Néel temperature, by material and method

α-Sr2CrO4. Measurements give 112 K (roughly, by magnetisation, on a polycrystal). Calculations give 82 K with DFT (r2SCAN) and 82 K with r2SCAN linear response, Monte Carlo.

NaMnF3 (Pnma). In the lab it is 66.3 K (heat capacity), 60 K (neutron scattering), 67 K (orthorhombic) and 66 K. Calculations give 62 K with r2SCAN+U fit to orders, Monte Carlo and 62 K with r2SCAN+U.

T′-Nd2CuO4 (I4/mmm). Experiment gives 276 K (for Cu, of the Cu moments, by neutron scattering) and 280 K (approximate). Calculations give 141 K with r2SCAN linear response, Monte Carlo.

Sr2Mn2O5 (Pbam). In the lab it is 375 K (by neutron diffraction, on a powder). Calculations give 336 K with r2SCAN+U fit to orders, Monte Carlo, 361 K with r2SCAN+U+rVV10 fit to orders, Monte Carlo and 375 K with DFT (r2SCAN).

CuCrS2 (R3m). Experiment gives 37.5 K (for Cr, of the Cr moments, by magnetic susceptibility, on a powder). Calculations give 56 K with DFT (r2SCAN).

CoF2 (P42/mnm). Measurements give 37.7 K (specific heat anomaly) and 38 K (tetragonal). Calculations give 32 K with r2SCAN+rVV10 fit to orders, Monte Carlo, 28 K with r2SCAN+U and 28 K with r2SCAN+U fit to orders, Monte Carlo.

A-site-ordered perovskite TbCu3Fe4O12. Experiment gives 240 K (A-site-ordered quadruple perovskite, coincides with Cu-Fe charge-transfer transition). Calculations give 606 K with r2SCAN linear response, Monte Carlo.

Ni3(BO3)2 (Pnnm). Experiment gives 49 K (kotoite, polycrystal, susceptibility maximum, magnetic susceptibility) and 46 K (by magnetisation measurements, on a single crystal). Calculations give 25 K with r2SCAN+U.

tetragonal SrCrO3. In the lab it is 40 K (tetragonal perovskite, approximate; minority tetragonal phase). Calculations give 233 K with DFT (r2SCAN).

CoCl2·2H2O (C2/m). Measurements give 17.5 K (deuterated), 17.2 K, 18 K and 17.3 K. Calculations give 12 K with r2SCAN+U+rVV10.

BaMnF4 (Cmc21). Measurements give 26 K, 25 K (approximate) and 25.6 K (antiferromagnetic resonance). Calculations give 23 K with r2SCAN+U and 23 K with r2SCAN+U fit to orders, Monte Carlo.

Sr2NiMoO6 (I4/m). Measurements give 81.2 K (for Ni, of the Ni moments, by neutron diffraction, on a powder) and 71 K. Calculations give 43 K with r2SCAN+U.

Ca2MnFeO5 (Pnma). In the lab it is 407 K (brownmillerite, approximate, Gy-type order). Calculations give 307 K with r2SCAN+U fit to orders, Monte Carlo, 429 K with DFT (r2SCAN) and 319 K with r2SCAN+U+rVV10 fit to orders, Monte Carlo.

MnSeO4 (Cmcm). In the lab it is 20.5 K (α, NiSO4 type). Calculations give 26 K with r2SCAN+U and 25 K with r2SCAN+U fit to orders, Monte Carlo.

CdCl2-type MnCl2. In the lab it is 1.96 K (by heat capacity measurements). Calculations give 8 K with r2SCAN+U+rVV10 fit to orders, Monte Carlo and 7.6 K with r2SCAN+U+rVV10.

GdCu3Fe4O12 (Im-3). Experiment gives 240 K (perovskite, approximate). Calculations give 591 K with DFT (r2SCAN).